When a (11-20)-oriented surface of VTaC2 (R-3m) (6.2 Å film) is calculated with DFT (PBE), the electron work function is 4.23 eV.

When a sheet of TiSnSSe3 is calculated with DFT (PBEsol) (remark: doubtful), the electron work function is 5.82 eV.

We ran DFT (PBE) on a (110)-oriented surface of B2 ScAg (12.2 Å film) and found that its electron work function is 3.60 eV.

When a (11-20)-oriented surface of Sn2STe (R-3m) (6.4 Å film) is calculated with DFT (PBEsol), the electron work function is 4.34 eV.

We ran DFT (PBE) on a (100)-oriented surface of Pt2GeSi (Pmn2_1) (7.2 Å film) and found that its electron work function is 4.77 eV.

When a (010)-oriented surface of ZrTiGe2 (Amm2) (5.8 Å film) is calculated with DFT (PBE), the electron work function is 3.92 eV.

We ran DFT (PBE) on a (110)-oriented surface of ZrTiN2 (P4/mmm) (6.7 Å film) and found that its electron work function is 2.48 eV.

We ran RPBE on a 2D sheet of TiVO4 and found that its electron work function is 6.33 eV.

When Zr (P63/mmc) is measured, the work function is 4.12 eV (thermionic emission). When the (0001) surface of α-Zr (P63/mmc) (10.3 Å film) is calculated with DFT (PBEsol), the electron work function is 4.29 eV.

We ran DFT (PBEsol) on a (100)-oriented surface of CePd2Ga2 (P4/nmm) (4.2 Å film) and found that its electron work function is 4.06 eV.

When CoSi2 (Fm-3m) is measured, the work function is 4.77 eV (photoemission in ultrahigh vacuum). We ran DFT (PBEsol) on a (111)-oriented surface of CaF2-type CoSi2 (12.3 Å film) and found that its electron work function is 5.08 eV.

We ran DFT (PBEsol) on a (10-10)-oriented surface of TaW2 (P-3m1) (15.8 Å film) and found that its electron work function is 4.25 eV.

As measured, ZrN (Fm-3m) has a work function of 3.9 eV. We ran DFT (PBEsol) on a (10-10)-oriented surface of ZrN (P6_3/mmc) (8.2 Å film) and found that its electron work function is 3.97 eV.

We ran rev-vdW-DF2 on a 2D sheet of VCrCl6 (R3) (1 layer) and found that its electron work function is 6.06 eV.

When a (001) film of ScSb (about 12 Å thick, with Gd for the outermost Sc) is calculated with DFT (PBE), the electron work function is 4.06 eV.

When a (10-10)-oriented surface of TaMo3N4 (P-3m1) (4.9 Å film) is calculated with r2SCAN meta-GGA, the electron work function is 4.30 eV.